Compound, Symmetry, Case, Method, Remark, Mean atomic volume [Å^3/atom], experiment
hexagonal S1 Zn1, P63mc, (0001)-plane biaxial strain: +3%, SevenNet-0 (machine-learned potential), -, 21, "unstrained S1 Zn1 (16-layer polytype, P63mc): volume 19.78 Å³/atom (diffraction)"
tetragonal Fe1 O1 Pd1 Te1, P4/nmm, under an applied pressure of 3 GPa, GGA-PBEsol, -, 15, -
CuAlTe2, Pm, at 0.5 GPa, r2SCAN+D3(BJ), -, 26, -
monoclinic In4 O8 Sn1, C2/m, -, r2SCAN+D3(BJ), -, 14, -
orthorhombic Al1 Mo1 W1, Fmm2, -, GGA-PBEsol, -, 15, -
tetragonal Rh1 Sc1 Ti1, P4/nmm, -, HSE, -, 18, -
Sn3TaSe6Te2, P2/m, -, r2SCAN+rVV10, -, 27, -
tetragonal Mo1 V1, P4/nmm, -, HSE, -, 14, -
MgTi2Ir3, P4/mmm, -, r2SCAN+D3(BJ)-ATM, -, 15, -
rhombohedral Au1 Br1 Ca2 O2, R-3m, -, r²SCAN, -, 20, -
monoclinic Ge1 In1 Sc1 Te3, C2, -, MACE-MPA-0 (machine-learned potential), doubtful: it relaxed to a cell whose proportions differ from the given one's by over 8%, 31, -
monoclinic S1 Se1 Sn1, P2/m, -, SCAN+rVV10, -, 25, -
triclinic Al1 Cd1 In1 Se3 Te1, P1, uniaxial strain ε = +3.6% along [100], GGA-PBEsol, -, 28, -
Li2PbS3, Imm2, -, PET-MAD-S 1.6 (machine-learned potential), -, 23, -
ZnHgTe2, P3m1, -3% biaxial strain in the (11-20) plane, HSE, -, 31, -
LaZr3, P-6m2, -, GGA-PBEsol, -, 25, -
orthorhombic In6 P1 Sb5, C222, under an applied pressure of 2 GPa, optPBE-vdW, -, 33, -
ScVO2Cl2, Pmm2, -, r2SCAN+D3(BJ), -, 17, -
orthorhombic B1 N1, Fmm2, -, GFN1-xTB (tight binding), -, 9, B1 N1 (F-43m): volume 5.91 Å³/atom (diffraction)
orthorhombic B4 Ca2 Pt2 Rh3, Fmmm, -, r²SCAN, -, 14, -
tetragonal Ag2 Ba1 S2, I4/mmm, -, MS1, -, 23, Ag2 Ba1 S2 (P-3m1): volume 23.97 Å³/atom (diffraction)
monoclinic Pt3 Ti2, C2/m, -, r2SCAN+rVV10, -, 15, -
tetragonal Al1 Mo1 W4, P4/mmm, -, r²SCAN, -, 16, -
trigonal In1 Lu3 Mg2, P-3m1, -, r²SCAN, -, 25, -
orthorhombic C1 N1 Ta2, Cmc21, -, PET-OMAD-S (machine-learned potential), -, 11, -
tetragonal Ag2 Hg1 Se4 Sn1, I-42m, -, HISS, -, 28, Ag2 Hg1 Se4 Sn1 (Pmn21): volume 27.13 Å³/atom (diffraction)
trigonal Au1 Ni1 Pd1 Sn1, P3m1, -, SCAN, -, 18, -
SiTeS, Ima2, -, HSE06+D3, -, 32, -
InAl3P3As, Pmm2, -, PET-OMAD-S (machine-learned potential), -, 22, -
TiMo2Al, F-43m, -, MS1, -, 16, -
monoclinic Br1 Cl1 I1 Sc1, C2, -, r2SCAN+rVV10, -, 33, -
orthorhombic O2 Si1, C2221, uniaxial strain ε = +3% along [001], r2SCAN+D3(BJ), -, 15, unstrained O2 Si1 (C2221): volume 15.08 Å³/atom (diffraction)